{"compound": "CdFePa2O8", "space_group": "I-4", "method": "r2SCAN meta-GGA", "hole mass (in the ab plane) [m_e]": 3.8, "hole mass (along c) [m_e]": 7.2}
{"compound": "C22H28N2O2S2", "space_group": "C2", "method": "r²SCAN+rVV10", "hole mass (at 25° from the normal to the ab plane) [m_e]": 4.2, "hole mass (at 8° from [10−1]) [m_e]": 7.4, "hole mass (along b) [m_e]": 29}
{"compound": "Na2AcPuO6", "space_group": "P21/c", "method": "r2SCAN meta-GGA", "hole mass (at 6° from the normal to the bc plane) [m_e]": 5.1, "hole mass (at 6° from c) [m_e]": 7.1, "hole mass (along b) [m_e]": 8.2}
{"compound": "Sc2Cr2O7", "space_group": "C2/m", "method": "r²SCAN+U", "hole mass (at 9° from [10−1]) [m_e]": 6.1, "hole mass (along b) [m_e]": 14, "hole mass (at 22° from [101]) [m_e]": 17}
{"compound": "Cs2K5O2Br3", "space_group": "I4/mmm", "method": "r²SCAN+rVV10", "hole mass (in the ab plane) [m_e]": 1.7, "hole mass (along c) [m_e]": 26}
{"compound": "CsZn4As3", "space_group": "P4/mmm", "method": "r2SCAN meta-GGA", "hole mass (in the ab plane) [m_e]": 0.33, "hole mass (along c) [m_e]": 3.4}
{"compound": "TlZnSbF6", "space_group": "P3", "method": "r2SCAN meta-GGA", "hole mass (in the ab plane) [m_e]": 10, "hole mass (along c) [m_e]": 4.1}
{"compound": "Rb3Pm3ZrS8", "space_group": "R-3m", "method": "r²SCAN+rVV10", "hole mass (in the ab plane) [m_e]": 0.64, "hole mass (along c) [m_e]": 9.2}
{"compound": "GaCrCl2F", "space_group": "P4/mmm", "method": "r²SCAN+U", "hole mass (in the ab plane) [m_e]": 1.2}
{"compound": "MoO(P2O7)", "space_group": "P21/c", "method": "r2SCAN meta-GGA", "hole mass (along a) [m_e]": 4.8}
{"compound": "Tb2OS2", "space_group": "P21/c", "method": "r2SCAN meta-GGA", "hole mass (at 13° from c) [m_e]": 0.50, "hole mass (at 13° from the normal to the bc plane) [m_e]": 2.6, "hole mass (along b) [m_e]": 2.7}
{"compound": "YPSe3S", "space_group": "P-1", "method": "r²SCAN+rVV10", "hole mass (along b) [m_e]": 0.72, "hole mass (at 5° from the normal to the ab plane) [m_e]": 1.5, "hole mass (at 3° from the normal to the bc plane) [m_e]": 5.4}
{"compound": "MnTa2O6", "space_group": "Pbcn", "method": "r²SCAN+U", "hole mass (along c) [m_e]": 3.7, "hole mass (along a) [m_e]": 4.9}
{"compound": "AgZnF3", "space_group": "R-3", "method": "r2SCAN meta-GGA", "hole mass (in the ab plane) [m_e]": 7.4, "hole mass (along c) [m_e]": 3.4}
{"compound": "WSe2", "space_group": "P-6m2", "method": "r²SCAN+rVV10", "hole mass (in the ab plane) [m_e]": 1.1, "hole mass (along c) [m_e]": 0.87, "lab value": "WSe2 (monolayer, P63/mmc): hole mass = 0.45 m_e (monolayer, temperature dependence of Shubnikov-de Haas oscillation amplitude)"}
{"compound": "C6H20CuMnO16", "space_group": "P-1", "method": "r²SCAN+U+rVV10", "hole mass (at 4° from a) [m_e]": 15}
{"compound": "La3ScTe6", "space_group": "Pnnm", "method": "r²SCAN+rVV10", "hole mass (along b) [m_e]": 0.19, "hole mass (along c) [m_e]": 0.64, "hole mass (along a) [m_e]": 0.95}
{"compound": "Rb4AuOBr", "space_group": "I4mm", "method": "r²SCAN+rVV10", "hole mass (in the ab plane) [m_e]": 0.96}
{"compound": "NaNbOBr4", "space_group": "C2", "method": "r²SCAN+rVV10", "hole mass (along c) [m_e]": 0.87, "hole mass (along b) [m_e]": 13, "hole mass (normal to the bc plane) [m_e]": 15}
{"compound": "Sc3RhS6", "space_group": "R-3", "method": "r2SCAN meta-GGA", "hole mass (in the ab plane) [m_e]": 1.1, "hole mass (along c) [m_e]": 0.93}
{"compound": "Na6(PO4)2·H2O", "space_group": "C2/c", "method": "r2SCAN meta-GGA", "hole mass (at 8° from a) [m_e]": 17, "hole mass (along b) [m_e]": 29}
{"compound": "C18H12N6", "space_group": "P-1", "method": "r²SCAN+rVV10", "hole mass (at 5° from [110]) [m_e]": 8.9, "hole mass (at 19° from [011]) [m_e]": 20, "hole mass (at 27° from [101]) [m_e]": 38}
{"compound": "EuMg2Sb2", "space_group": "P-3m1", "method": "r²SCAN+rVV10", "hole mass (in the ab plane) [m_e]": 1.9, "hole mass (along c) [m_e]": 38}
{"compound": "Lu4Zr3O12", "space_group": "P-1", "method": "r2SCAN meta-GGA", "hole mass (at 38° from c) [m_e]": 5.0, "hole mass (at 37° from the normal to the ac plane) [m_e]": 6.1, "hole mass (at 16° from the normal to the bc plane) [m_e]": 11}
{"compound": "ZnInON", "space_group": "Pmc21", "method": "r2SCAN meta-GGA", "hole mass (along a) [m_e]": 0.34, "hole mass (along c) [m_e]": 3.4, "hole mass (along b) [m_e]": 17}
{"compound": "Sc(SeO3)(OH)", "space_group": "P-1", "method": "r2SCAN meta-GGA", "hole mass (at 6° from a) [m_e]": 3.9, "hole mass (at 5° from c) [m_e]": 6.0, "hole mass (normal to the ac plane) [m_e]": 7.0}
{"compound": "Na2Ag2HgCl6", "space_group": "C2/m", "method": "r²SCAN+rVV10", "hole mass (at 7° from the normal to the ab plane) [m_e]": 1.6, "hole mass (along b) [m_e]": 1.9, "hole mass (at 7° from a) [m_e]": 6.4}
{"compound": "SrBiO2Cl", "space_group": "Cmcm", "method": "r2SCAN meta-GGA", "hole mass (along a) [m_e]": 1.1, "hole mass (along c) [m_e]": 4.7}
{"compound": "Tb(IO3)3", "space_group": "P21/c", "method": "r2SCAN meta-GGA", "hole mass (at 16° from c) [m_e]": 3.1, "hole mass (along b) [m_e]": 8.2, "hole mass (at 16° from the normal to the bc plane) [m_e]": 8.5}
{"compound": "Rb3Cu2Cl7", "space_group": "Ccce", "method": "r²SCAN+rVV10", "hole mass (along a) [m_e]": 0.70, "hole mass (along c) [m_e]": 0.70}
{"compound": "PdNpI6", "space_group": "C2/m", "method": "r²SCAN+rVV10", "hole mass (along c) [m_e]": 0.73, "hole mass (normal to the bc plane) [m_e]": 17, "hole mass (along b) [m_e]": 41}
{"compound": "Cs2AuH5", "space_group": "I4mm", "method": "r2SCAN meta-GGA", "hole mass (in the ab plane) [m_e]": 1.2, "hole mass (along c) [m_e]": 34}